First-principles data

tin selenide (SnSe2), freestanding sheet, biaxial in-plane strain ε = +2.4%
functional: r2SCAN
E_vac − E_CBM: 5.35 eV

MoGeC2 (P3m1, no. 156), ε_[0001] = +1.5%, uniaxial
functional: PBEsol
DOS within ~0.2 eV of EF: 0.432 states/eV per atom
strain energy per atom: 2.917 meV/atom
uniaxial tensile stress (negative in compression): 5.015 GPa

dyscrasite (Ag3Sb) (Pmm2, no. 25)
functional: PBEsol
DOS within ~0.2 eV of EF: 0.287 states/eV per atom
mean Fermi speed: 9.467 10⁵ m/s

intermetallic Co2PtNi (R3m, no. 160)
functional: EAM (force field)
volume: 12.0 Å³ per atom

Ti5C2N3 (C2/m, no. 12), +1.5% biaxial strain parallel to (001), zero out-of-plane strain
functional: PBEsol
DOS within ~0.2 eV of EF: 0.350 states/eV per atom
strain energy per atom: 8.420 meV/atom
⟨σ∥⟩ (tension positive): 10.07 GPa

Zn8S7Se (P3m1, no. 156), biaxially strained by +1.5% in the (0001) plane
functional: PBE
volume: 21.0 Å³ per atom

hafnium nickel silicide (HfNiSi2) (P4/mmm, no. 123), using the TiNiSi2 cell parameters
functional: PBEsol
DOS within ~0.2 eV of EF: 0.379 states/eV per atom
mean Fermi speed: 5.621 10⁵ m/s
highest spin moment of any atom: 0.000 μB

BaCaZr2O6 (P4/mmm), on the lattice of BaSrZr2O6
functional: B3LYP
calculated bandgap: 5.05 eV

vanadium tin selenide (VSnSe4) (P3m1, no. 156), biaxially strained by -3% in the (0001) plane
functional: LDA
DOS within ~0.2 eV of EF: 0.410 states/eV per atom
spin polarization near the Fermi level: 33.22 %
highest spin moment of any atom: 0.968 μB

Cu3S2Se (P3m1, no. 156)
functional: PBE
crystallographic density Dx: 4.943 g cm⁻³
average nearest-neighbor distance: 2.279 Å
cell parameter a: 3.712 Å
lattice constant c: 18.79 Å
⟨dNN⟩ (Cu site, 4-fold coordination): 2.302 Å

TiSiC2 (P3m1), +2% biaxial strain in the (0001) plane
functional: LDA
strain perpendicular to the (0001) plane: -1.259 %

thallium manganese fluoride (TlMnF3) (Pm-3m, no. 221), ε_[001] = +0.75%, uniaxial
functional: r2SCAN
remark: doubtful
electron effective mass: 0.48 m_e

intermetallic WMo3 (Cmmm, no. 65)
functional: EAM (force field)
volume: 15.7 Å³ per atom

AgHF2 (R-3m, no. 166)
functional: PET-MAD-S 1.6+D3(BJ) (machine-learned potential)
ΔEf: -1.38 eV atom⁻¹

Ge2Si (I4/mmm, no. 139)
functional: PW91
volume: 19.0 Å³ per atom

Cd3Hg2S3Se2 (R3m), -1% biaxial strain in the (0001) plane
functional: PBEsol+D3
remark: doubtful: so small a gap may close between the k-points
calculated bandgap: 0.08 eV

Mg2ZnCl6 (C2/m), +2% biaxial strain in the (001) plane, other dimensions held
functional: PBE+D3(BJ)
average nearest-neighbor distance: 2.500 Å
minimum distance from Cl to its nearest neighbors: 2.492 Å
longest Cl bond length in the first coordination shell: 2.520 Å

intermetallic AgCd (P4/mmm, no. 123)
functional: PET-OMat-S (machine-learned potential)
remark: doubtful: it relaxed to a cell whose proportions differ from the given one's by over 8%
C44: 31.81 GPa
Poisson's ratio νH in the Hill approximation: 0.362
polycrystalline P-wave velocity: 3.175 km s⁻¹
polycrystalline shear wave velocity: 1.475 km s⁻¹
elastic Debye temperature θD: 183.9 K

barium zirconium hafnium oxide (Ba2ZrHfO6) (Fm-3m, no. 225)
functional: MACE-MPA-0 (machine-learned potential)
bulk elastic modulus: 154 GPa

intermetallic V3Mn3Sn2 (P-6m2, no. 187), biaxially strained by +0.8% in the (0001) plane
functional: PBEsol
strain perpendicular to the (0001) plane: -0.968 %

molybdenum hydride (MoH6) (Im-3m, no. 229)
functional: LDA
volume: 6.5 Å³ per atom

In3Al2P2Sb3 (Imm2, no. 44)
functional: PBE
ΔEf: -0.19 eV atom⁻¹

indium niobium oxide (InNbO4) (Cmmm, no. 65), biaxially strained by +1.2% in the (010) plane
functional: PBEsol
cell parameter a: 6.844 Å
cell parameter along the b axis: 6.932 Å
lattice constant c: 3.173 Å
crystallographic density Dx: 5.995 g cm⁻³
average nearest-neighbor distance: 2.017 Å
minimum distance from In to its nearest neighbors: 2.152 Å

AlN (F-43m), +2% uniaxial strain along [001]
functional: PBE
crystallographic density Dx: 3.173 g cm⁻³
average nearest-neighbor distance: 1.910 Å
minimum distance from Al to its nearest neighbors: 1.910 Å
longest Al bond length in the first coordination shell: 1.910 Å
mean transverse strain ε_trans: -0.666 %
expt.: unstrained AlN (P63mc): density = 3.3 g/cm³ (ceramic, 99% purity)

intermetallic Ag2InSn (P-6m2, no. 187), ε_[0001] = -1.5%, uniaxial
functional: PBE
remark: doubtful
mean Fermi speed: 9.342 10⁵ m/s

GaAl4P5 (R3m), +2% biaxial strain in the (0001) plane
functional: PBEsol
cell parameter a: 3.942 Å
lattice constant c: 46.82 Å
crystallographic density Dx: 2.629 g cm⁻³
average nearest-neighbor distance: 2.369 Å
minimum distance from Al to its nearest neighbors: 2.367 Å
longest Al bond length in the first coordination shell: 2.398 Å

Al3P2As (P3m1, no. 156)
functional: MACE-MPA-0+D3(BJ) (machine-learned potential)
arithmetic mean of the Voigt and Reuss shear moduli: 40.17 GPa
Young's modulus E in the Hill approximation: 106.0 GPa
C11: 162.1 GPa
C12: 70.44 GPa
C13: 60.52 GPa
C33: 175.5 GPa

indium gallium aluminum nitride (In3GaAl2N6) (P3m1, no. 156), ordered P3m1 structure with 25% unlike-atom pairs
functional: SCAN
calculated bandgap: 0.77 eV

Cd2ZnS2Se (P3m1), +3.6% uniaxial strain along [11-20], other dimensions held
functional: PBE
remark: doubtful
average high-frequency dielectric constant: 6.862
polarization-averaged long-wavelength refractive index: 2.619

SnGeSi2Se8 (Pmmm, no. 47)
functional: PBEsol
DOS within ~0.4 eV of EF: 0.421 states/eV per atom

cubic CdSe (F-43m, no. 216)
functional: PET-OMAD-S (machine-learned potential)
volume: 28.1 Å³ per atom
expt.: CdSe (P63mc): volume = 28.05 Å³/atom (diffraction)

titanium tantalum vanadium silicide (TiTaVSi6) (P2, no. 3), +2% biaxial strain parallel to (100), zero out-of-plane strain
functional: r2SCAN
average nearest-neighbor distance: 2.558 Å
minimum distance from Si to its nearest neighbors: 2.529 Å
longest Si bond length in the first coordination shell: 3.293 Å